PBEsol+D3(BJ) run on Ga2AlAs2Sb (space group Imm2), neutral Ga vacancy (V_Ga) (next to 4 As), 30-atom simulation cell (remark: doubtful) finished: net magnetic moment of the simulation cell (spin only) = 0.000 μ_B, maximum local spin moment = 0.000 μ_B
DFT-PBE run on NiAs-type manganese monoselenide, Ag on the Mn site (Ag_Mn), site fraction 1/18 finished: a = 3.797 Å, lattice parameter c = 6.191 Å, average distance from the dopant site to its 6 nearest neighbors = 2.780 Å, volume change per atom = 0.724 %
SevenNet-l3i5 (machine-learned potential) run on Tl2FeGeTe4 (space group I-42m), (100) surface, 8.2 Å film finished: surface energy σ = 0.09 J/m^2
hybrid DFT (HSE06) run on niobium(III) nitride, (11-20) slab, thickness t ≈ 7 Å (remark: doubtful: this k-mesh is coarse for a metal) finished: work function = 4.07 eV
RPBE run on α-elemental chromium, (110) slab, 4.0 Å thick film (remark: doubtful) finished: DOS within ~0.2 eV of EF = 1.246 states/eV per atom
PBEsol+D3(BJ) run on elemental sodium (space group P63/mmc), (0001) slab, 9.3 Å thick film finished: work function = 2.99 eV [lab value: Na (Im-3m): work function 2.75 eV]
DFT-PBEsol run on TiNbN2 (space group P3m1), (11-20) surface, 9.6 Å film finished: DOS within ~0.2 eV of EF = 0.548 states/eV per atom
MACE-MPA-0 (machine-learned potential) run on Tl3Cl2I (space group P-6m2), (11-20) slab, 6.9 Å thick film finished: surface energy σ = 0.13 J/m^2
DFT (r2SCAN) run on Cd2Al3CrS8 (space group R-3m), neutral S vacancy (V_S) (next to 3 Al and 1 Cd), vs. pure elements, 28 atoms/cell finished: E_form = 3.36 eV
r2SCAN+D3(BJ) run on portlandite CaH2O2, two-dimensional crystal, 2L finished: ionization potential = 5.17 eV
DFT (LDA) run on ordered W0.5Mo0.5S2 (space group C2/m), two-dimensional crystal, 4L finished: ionization potential = 5.44 eV
PW91 run on β-gallia, (100) slab, 6.1 Å thick film finished: ionization potential = 7.13 eV
PET-MAD-S 1.6 (machine-learned potential) run on Hf2Zr2CN3 (space group R-3m) finished: G_Hill = 142.3 GPa, Young's modulus (Voigt–Reuss–Hill average) = 346.2 GPa, c11 = 389.0 GPa, c12 = 103.5 GPa, c13 = 124.9 GPa, c33 = 347.9 GPa
DFT-PBEsol run on InGaAl4N6 (space group Cm), neutral Cu interstitial (Cu_i), 36-atom simulation cell finished: maximum atomic displacement in the host lattice = 0.172 Å
r2SCAN+D3(BJ)+SOC run on Na3Sn, (100) slab, ≈10 Å thick, Na → La substitution at the outermost Na sites finished: DOS within ~0.2 eV of EF = 0.791 states/eV per atom
DFT-PBEsol run on rock-salt strontium monosulfide finished: a = 5.970 Å, density ρ = 3.736 g/cm3, avg. NN distance rNN = 2.985 Å, average bond length from S to its 6 closest atoms = 2.985 Å [lab value: a = 6.019 Å, density 3.7 g/cm³ (cubic, 288 K)]